DFT results

Calculations on MoSiO₅ (P4/mnc) with r2SCAN+rVV10 yield a magnetic moment of 0.00 μB/atom.

Calculations on ZnSbCl7 (C2/c) with r2SCAN+rVV10 yield a formation energy per atom of -1.06 eV/atom.

Calculations on GeV₂S₇ (P1̄) with r2SCAN+rVV10 yield a ρ of 2.76 g/cm3, a formation energy with respect to competing phases of 141 meV/atom and an atomisation energy per atom of 4.17 eV/atom.

With r2SCAN+rVV10, we obtain for PtIn₂GeS₅ (P1̄) a theoretical Eg of 0.82 eV.

With r²SCAN, we obtain for Ti₂MoFe₄Sn(112) (P4/mmm) a surface energy γ of 2.03 J/m2.

Calculations on Zn2V2O7 (P-1) with r²SCAN yield a volume per atom of 11.7 Å³ per atom. Experiment gives Zn2V2O7 (C2/m) a volume of 12.71 Å³/atom (diffraction).

With r²SCAN, we obtain for BiAlO₃ (Pcca) a magnetic moment of 0.00 μB/atom.

With r2SCAN+rVV10, we obtain for Fe₃TaSe₅ (P3m1) a magnetic moment of 0.08 μB/atom.

With LDA+U, by the generalised Bloch theorem, we obtain for NaCu₂O₂ (C2/m) a spin-spiral stabilisation energy relative to the most stable collinear order (generalised Bloch theorem) of 0.8 meV per magnetic atom and a spin-spiral period length 2π/q via the generalized Bloch theorem (GBT) of 13 Å.

With r2SCAN+rVV10, we obtain for Cu₂Hg₂SnSe₅ (C2) a formation energy per atom of -0.29 eV/atom.

With r²SCAN, we obtain for Cs3SiSe3 (C2/m) a magnetic moment of 0.00 μB/atom.

With r²SCAN, we obtain for CmCoAl (Imma) a maximum on-site magnetic moment of 6.85 μB, a magnetic polarization J of 0.00 T, an abs(P(EF)) of 0.00 % and an energy gain of the FM state over the most stable alternative spin configuration of -37 meV per magnetic atom.

With derived from diffusion Monte Carlo on cohesion (with LDA's fixed nodes) and from the RPA on formation and cohesion (on r2SCAN's orbitals), we obtain for antifluorite Li₂S a RPA underbinding in the cohesive energy of 0.18 eV/atom.

Calculations on YRu₂O₅ (Pnma) with r²SCAN yield a ρ of 6.95 g/cm3, an atomisation energy per atom of 5.81 eV/atom and a DOS at the Fermi level of 0.231 per eV per atom.

With HSE06 with spin-orbit coupling, we obtain for Th3Pt4Sb4 (P-43m) a theoretical Eg of 0.91 eV.

With r²SCAN, we obtain for the (21-30) surface of Ti2Mn3Al (P63/mmc) a work function φ of 3.84 eV.